DFT results

According to DFT (LDA), an isolated sheet of ordered PtS0.75Se1.25 (space group No. 6) (2-layer stack) has a calculated direct band gap of 0.836 eV.

At the DFT-HSE06 level, a Mo3Ti(010) slab (space group No. 65) (t_film = 9.0 Å) (remark: doubtful) shows a DOS near EF (about ±0.2 eV) of 0.808 states/eV per atom.

At the DFT-r2SCAN level, a GaPt2Mg4Ge(11-20) slab (space group No. 187) (t_film = 4.4 Å) shows a work function φ of 3.85 eV.

At the sX-LDA level, Cr substituting for Ge in GeSe2 (space group I-42d) (1 in 10) shows a calculated widest band gap in the vicinity of the Fermi level of 0.649 eV, a calculated energy gap between occupied and unoccupied states of 0.649 eV, a total spin magnetic moment of the cell of 2 μ_B and a maximum local spin moment of 3.539 μ_B. Experimentally, undoped GeSe2 (amorphous) has an optical gap of 2.2 eV (optical absorption).

According to MS-PBEl, La4MgCaS6 (space group No. 10) has a DOS near EF (about ±0.4 eV) of 0.341 states/eV per atom.

At the MEAM (force field) level, Ti5Co (space group P63/mmc) (remark: doubtful: it relaxed to a cell whose proportions differ from the given one's by over 8%) shows an elastic stiffness coefficient c44 of 54.93 GPa, a νH of 0.295, an isotropic aggregate VP of 6.242 km/s, an aggregate shear-wave velocity VS of 3.364 km/s and a Debye characteristic temperature from elastic data of 442.6 K.

At the DFT-HSE06 level, a chalcopyrite cadmium silicon phosphide(110) slab (t_film = 14.0 Å) shows a valence band maximum below the vacuum level of 5.93 eV.

At the PET-OMat-S (machine-learned potential) level, TiGe2 (space group P21/m) shows an atomic volume of 16.4 A^3/atom. As measured, TiGe2 (Fddd) has a volume of 15.97 Å³/atom (diffraction).

At the PET-MAD-S 1.6 (machine-learned potential) level, Y3GeC (space group Pm-3m) shows an atomic volume of 22.2 A^3/atom.

According to DFT-PBEsol, a neutral Pd-on-Fe antisite (next to 2 Fe, 4 Ni, 4 Pd and 2 Pt) in Fe3PtPd2Ni2 (space group Cm) (32-atom cell) has a DOS near EF (about ±0.4 eV) of 0.921 states/eV per atom, a DOS spin polarization near EF of -46.67 %, a total spin magnetic moment of the cell of 40.63 μ_B and a maximum local spin moment of 3.097 μ_B.

At the DFT-r2SCAN level, ordered In0.25Ga0.5Al0.25As (space group No. 25) shows a calculated widest band gap in the vicinity of the Fermi level of 0.852 eV and a calculated energy gap between occupied and unoccupied states of 0.852 eV.

According to SCAN+rVV10, VAg3Se4 (space group No. 215) has a formation energy per atom of -0.31 eV atom⁻¹.

According to SCAN, Al2W3Ta3 (space group No. 155) has a DOS near EF (about ±0.4 eV) of 0.845 states/eV per atom.

According to DFT-PBEsol, Ni8PtCo4 (space group No. 12) has a formation energy per atom of -0.01 eV atom⁻¹.

At the DFT-PBEsol level, CuSnSb2 (space group I-42d) shows a cell parameter a of 6.145 angstrom and a lattice parameter c of 12.28 angstrom.

According to DFT-PBEsol, an ordered MoSi0.5Ge1.5(010) slab (space group No. 8) (t_film = 8.2 Å) has a DOS near EF (about ±0.2 eV) of 0.679 states/eV per atom.

According to r2SCAN+D3(BJ)-ATM, Ge substituting for Ga (site 3 of 3) in Ga3Al3P4As2 (space group Cm) (1 in 9) has an energy of substitution of 1.79 eV.

According to DFT-r2SCAN, Mo6Nb (space group No. 148) has a DOS near EF (about ±0.4 eV) of 0.529 states/eV per atom.

According to PET-OMat-S (machine-learned potential), Cr3Ta4 (space group No. 191) has an atomic volume of 15.5 A^3/atom.

According to DFT (LDA), ordered LaIn0.5Ga0.5 (space group No. 123) has a DOS near EF (about ±0.4 eV) of 0.695 states/eV per atom.

At the r2SCAN+rVV10 level, Sb incorporated on the Cd sublattice in CdCuAgSiS4 (space group No. 82) (sublattice concentration 1/4) (remark: doubtful) shows an energy of substitution of 2.64 eV.

At the r2SCAN+SOC level, Si incorporated on the Mo sublattice in molybdenum mononitride (MoN) (space group No. 156) (sublattice concentration 1/18) shows a DOS near EF (about ±0.4 eV) of 0.508 states/eV per atom.

According to rev-vdW-DF2, ordered Ta0.5Nb0.5S2 (space group No. 12) has a formation energy per atom of -1.21 eV atom⁻¹.

At the mBEEF level, Fe incorporated on the Si sublattice in HP3-silicon disulfide (sublattice concentration 1/8) shows a total spin magnetic moment of the cell of 4.001 μ_B and a maximum local spin moment of 3.218 μ_B.